C5H4N2O4Zn (P21/c): theory against experiment

Volume
- calculated, r2SCAN+rVV10: 9.82 Å³/atom
- lab: 10.23 Å³/atom (298 K, diffraction)